Computed values

trigonal MoTa4C4 [P3m1] was studied in DFT-r2SCAN, where its shear modulus equals 172 GPa and its Young's modulus equals 436 GPa.
a hexagonal Rh7B3(11-20) slab [P63mc] was studied in DFT-r2SCAN, where its surface energy equals 2.27 J/m².
monoclinic AlCdCuS3 [Cm] was studied in strained cells' levels (r2SCAN, without spin-orbit coupling), where its holes' deformation potential equals 1.4 eV.
Li2SiO3 [Cmc21] was studied in DFT-HSE06, where its calculated least direct gap equals 7.56 eV.
Within DFT-r2SCAN, CTAS (TaAl3Ca3Si2O14) is found to have a lattice thermal conductivity in its best direction at 300 K by the Boltzmann equation in r2SCAN of 1.93 W/(m K).
Within DFT-r2SCAN, tetragonal ordered Mn2Ga0.5Al2.5 [P4/mmm] is found to have a volume of 14.2 Å³ per atom.
rhombohedral Bi4Te2Se [R-3m] (gap: HSE06, wavelength: 248, period: 100, width: 30, height: 150) was studied in r2SCAN, with independent particles, where its film's refractive index n at 248 nm equals 0.69 and its film's extinction coefficient k at 248 nm equals 2.12.
tetragonal Ba6Ga2O10 [I4/m] was studied in DFT-r2SCAN, where its formation energy equals -2.55 eV per atom.
Within G0W0 from r2SCAN, PbB2Se4 [Pmna] is found to have an electrons' onset of fast impact ionisation by G0W0 of 3.93 eV, a holes' onset of fast impact ionisation by G0W0 of 3.0 eV, a lifetime of electrons 15 eV above the conduction bottom by G0W0 of 0.64 fs and a calculated band gap by G0W0, as the ionisation rates use it of 0.66 eV.
monoclinic SrGe2O5 [C2/c] was studied in DFT-r2SCAN, where its formation energy equals -2.21 eV per atom.
cubic TiCa6O8 [Fm-3m] was studied in DFT-HSE06, where its lattice thermal conductivity in its best direction at 300 K by the Boltzmann equation in HSE06 equals 7.55 W/(m K).
monoclinic Ga2Si2O7 [P21/c] was studied in DFT-r2SCAN, where its lattice thermal conductivity along a at 300 K by the Boltzmann equation in r2SCAN equals 10.71 W/(m K), its lattice thermal conductivity along b at 300 K by the Boltzmann equation in r2SCAN equals 10.51 W/(m K), its lattice thermal conductivity along c at 300 K by the Boltzmann equation in r2SCAN equals 9.06 W/(m K), its free path beyond which half of the heat is carried at 300 K by the Boltzmann equation in r2SCAN equals 76.5 nm, its mean lattice thermal conductivity with one isotope of each element at 300 K by the Boltzmann equation in r2SCAN equals 10.31 W/(m K) and its share of the heat-carrying phonons' scattering that is by four-phonon collisions at 300 K by the Boltzmann equation in r2SCAN equals 6.0 %.
Zn3Ta2O8 [C2/c] was studied in HSE06, on the structure from r2SCAN, of the electrons alone, at long wavelengths, where its birefringence in HSE06 equals 0.067 and its refractive index in HSE06 equals 1.965.
triclinic Fe3Li2F8 [P-1] was studied in DFT-HSE06, where its calculated least direct gap equals 3.82 eV, its density equals 3.76 g/cm³ and its energy above competing phases equals 26 meV/atom.
monoclinic ordered Sb2Te1.5Se1.5 [Cm] was studied in DFT-HSE06, where its mean hole mass within the layers in HSE06 equals 0.12 mₑ.
Hg2BeTe3 [Cmc21] was studied in DFT-HSE06, where its free path beyond which half of the heat is carried at 300 K by the Boltzmann equation in HSE06 equals 116.6 nm, its mean lattice thermal conductivity with one isotope of each element at 300 K by the Boltzmann equation in HSE06 equals 1.26 W/(m K) and its share of the heat-carrying phonons' scattering that is by four-phonon collisions at 300 K by the Boltzmann equation in HSE06 equals 24.6 %.
an orthorhombic CuLa4LiO8(100) slab [Cmmm] was studied in DFT-r2SCAN, where its surface energy equals 1.13 J/m².
Within Boltzmann equation in r2SCAN, rhombohedral WCa3O6 [R-3] is found to have a share of the lattice thermal conductivity that is tunnelling between modes at 300 K by the Boltzmann equation in r2SCAN of 6.89 %, a ratio of the best direction's lattice thermal conductivity to the worst's at 300 K by the Boltzmann equation in r2SCAN of 1.09, a lattice thermal conductivity in its worst direction at 300 K by the Boltzmann equation in r2SCAN of 6.19 W/(m K), a mean width of the phonons, as a share of their frequency, in r2SCAN at 300 K of 1.8 % and a mean lattice thermal conductivity in r2SCAN at 300 K of 6.55 W/(m K).
When SrSi6N8 (Imm2) is measured, the volume is 11.64 Å³/atom (diffraction). Within DFT-r2SCAN, orthorhombic SrSi6N8 [Imm2] is found to have a volume of 11.7 Å³ per atom.
Within HSEsol, Tl2SeBr6 [I4/m] is found to have a calculated band gap of 2.41 eV.
As measured, SrO (Fm-3m) has a thermal conductivity of 11 W/(m K) (rocksalt, 270 K) and a thermal conductivity of 10 W/(m K) (ceramic, 298 K). NaCl-type SrO was studied in DFT-r2SCAN, where its lattice thermal conductivity along a at 300 K by the Boltzmann equation in r2SCAN equals 13.47 W/(m K), its lattice thermal conductivity along b at 300 K by the Boltzmann equation in r2SCAN equals 13.47 W/(m K), its lattice thermal conductivity along c at 300 K by the Boltzmann equation in r2SCAN equals 13.47 W/(m K), its free path beyond which half of the heat is carried at 300 K by the Boltzmann equation in r2SCAN equals 100.4 nm, its mean lattice thermal conductivity with one isotope of each element at 300 K by the Boltzmann equation in r2SCAN equals 13.52 W/(m K) and its share of the heat-carrying phonons' scattering that is by four-phonon collisions at 300 K by the Boltzmann equation in r2SCAN equals 11.8 %.
Within DFT-r2SCAN, rhombohedral GaSc3O6 [R-3] is found to have a static dielectric constant of 13.9.
rhombohedral Co3S8 [R-3] was studied in Meep, on r2SCAN, where its wire-grid extinction ratio at 193 nm equals 23.3 dB and its wire-grid transmittance at 193 nm equals 29 %.
InZr3N2 [P63/mmc] was studied in isotropic Eliashberg theory in r2SCAN, where its superconducting temperature by isotropic Eliashberg theory equals 6.4 K.